HSE run on Pt2Ni3Al5 intermetallic [C2/m], (001) biaxial strain, ε∥ = +3%, ε⊥ = 0 finished: calculated electronic band gap = 0.00 eV
r²SCAN run on CsKTi2O12I2 [C2], biaxially strained by +1.6% in the (001) plane finished: V/N = 16.8 A^3/atom
rev-vdW-DF2 run on nickel gallium sulfide [C2/m], biaxially strained by -3% in the (001) plane finished: net spin moment = 0.00 Bohr magnetons per atom
GAM run on CrNiF6 (chromium nickel fluoride) [R-3], biaxially strained by -2% in the (0001) plane finished: highest spin magnetic moment among all atomic sites = 2.338 Bohr magnetons, elastic strain energy = 2.238 meV/atom, mean in-plane stress σ∥ (positive = tensile) = -1.129 GPa
MS-PBEl run on PtSnMoSe6 (platinum tin molybdenum selenide) [P3m1] finished: DOS within ~0.2 eV of EF = 0.173 states/eV per atom
r2SCAN+D3(BJ) run on Mg3Sn2ZnO6 (magnesium tin zinc oxide) [P4mm], at a pressure of 4.5 GPa finished: V/N = 13.7 A^3/atom
GGA-PBEsol run on TiCu4 [I4/m], +3% biaxial strain in the (001) plane finished: DOS within ~0.2 eV of EF = 0.491 states/eV per atom, elastic strain energy = 5.510 meV/atom, mean in-plane stress σ∥ (positive = tensile) = 2.234 GPa
CHGNet 0.3.0 (machine-learned potential) run on La4PSbAs2 [Cmmm], biaxially strained by -0.75% in the (001) plane finished: V/N = 29.7 A^3/atom
r²SCAN run on MoSi2 [P6422], on the lattice of TaSi2 finished: calculated electronic band gap = 0.18 eV
GGA-PBEsol run on MnFe14Al intermetallic [Cmmm] finished: longest Al bond length in the first coordination shell = 2.800 Å
GGA-PBEsol run on La2HfSn2 intermetallic [Immm] (remark: without LO-TO splitting) finished: highest phonon wavenumber at q = 0 (without LO–TO splitting) = 173 cm⁻¹
HSE run on Sr6IrO (strontium iridium oxide) [P-31m] finished: bulk modulus B0 = 17 GPa
optB86b-vdW run on In3Te4 (indium telluride) [R-3m] finished: DOS within ~0.2 eV of EF = 0.212 states/eV per atom
DFT-LDA run on CH3N3O2S [P-1], under uniaxial strain of +3% in the [001] direction, other dimensions fixed finished: average electron effective mass = 6.57 m₀
r2SCAN+rVV10 run on Ta3Pb [I-42m], -4.5% biaxial strain in the (110) plane finished: DOS within ~0.4 eV of EF = 0.648 states/eV per atom
r²SCAN run on CsTl2TaSe4 (cesium thallium tantalum selenide) [I-42m] finished: bulk modulus B0 = 18 GPa
GGA-PBEsol run on RuAg3Cu4 intermetallic [P2/m] finished: formation enthalpy = 0.27 eV per atom
v2-sregTM run on CaLaSe2 (calcium lanthanum selenide) [P4/mmm], biaxially strained by +1.5% in the (001) plane finished: DOS within ~0.2 eV of EF = 0.370 states/eV per atom, mean magnitude of the group velocity on the Fermi surface = 6.677 10⁵ m/s
r2SCAN+D3(BJ) run on SnPt3Te8 (tin platinum telluride) [P-3m1], biaxially strained by -1% in the (0001) plane finished: V/N = 25.9 A^3/atom
r2SCAN+D3(BJ) run on C4H8I4Sn [P-421c], at a pressure of 6 GPa finished: volume change = -21.37 %
HSE run on Y4AgZn intermetallic [P4/mmm] finished: calculated electronic band gap = 0.00 eV
Stillinger-Weber (force field) run on sphalerite zinc telluride finished: isotropic shear modulus μ (Hill approximation) = 19.99 GPa, Young's modulus (Voigt–Reuss–Hill average) = 53.04 GPa, c11 = 72.98 GPa, c12 = 40.18 GPa, c44 = 22.81 GPa, polycrystalline Poisson's ratio ν (Hill average) = 0.327; vs lab value: shear modulus = 23.5 GPa, Young's modulus = 61.1 GPa, C11 = 71.5 GPa (cubic, single crystal, 298 K), C12 = 40.78 GPa (cubic, single crystal, 298 K, constant E), C44 = 31.15 GPa (cubic, single crystal, 298 K, constant E), Poisson's ratio = 0.3 (isotropic average of measured elastic constants)
r²SCAN run on K3Ca2F7 (potassium calcium fluoride) [I4/mmm] (remark: doubtful) finished: direction-averaged hole mass mh (harmonic mean) = 6.459 m₀
BEEF-vdW run on Sc2Co9Ga intermetallic [P4/mmm] finished: V/N = 12.6 A^3/atom
r²SCAN run on ordered Al0.5Ga0.5Ni3 [P4/mmm] finished: DOS within ~0.2 eV of EF = 0.561 states/eV per atom, spin polarisation in the vicinity of the Fermi level = -62.12 %, highest spin magnetic moment among all atomic sites = 0.360 Bohr magnetons
r2SCANh run on thortveitite (scandium disilicate) [C2/m], at a pressure of 5 GPa finished: calculated electronic band gap = 6.12 eV
EAM (force field) run on TaCo intermetallic [Pm-3m], biaxially strained by -3% in the (001) plane (remark: not the ground state) finished: V/N = 14.2 A^3/atom
r²SCAN run on Mo2WGa3O12 (molybdenum tungsten gallium oxide) [C2/m] finished: mass per unit volume = 6.742 g/cm^3, average distance from each atom to its closest neighbor = 1.914 Å, unit cell dimension a = 8.687 Å, cell parameter along the b axis = 6.791 Å, c lattice constant = 7.069 Å, conventional unit cell angle β = 113.4 degrees
HSE06+D3(BJ) run on orpiment (arsenic trisulfide), biaxially strained by -1% in the (010) plane finished: calculated electronic band gap = 2.73 eV; vs lab value: unstrained As2S3 (monoclinic, P21/c): band gap = 2.5 eV
PET-OMat-S (machine-learned potential) run on CaNi5Se6 (calcium nickel selenide) [C2/m] finished: isotropic shear modulus μ (Hill approximation) = 23.99 GPa, Young's modulus (Voigt–Reuss–Hill average) = 64.75 GPa, polycrystalline Poisson's ratio ν (Hill average) = 0.349, speed of sound (longitudinal, polycrystalline) = 4.024 km/s, transverse acoustic velocity vT in polycrystalline form = 1.937 km/s, θD from elastic constants = 249.8 K
WC run on BaIrGa2 intermetallic [Cmcm] (remark: doubtful) finished: DOS within ~0.2 eV of EF = 0.515 states/eV per atom
r2SCAN+rVV10 run on Ti2Nb2AgCu5 intermetallic [P4mm] (remark: doubtful: it includes the strain energy of another functional's geometry) finished: formation enthalpy = 0.05 eV per atom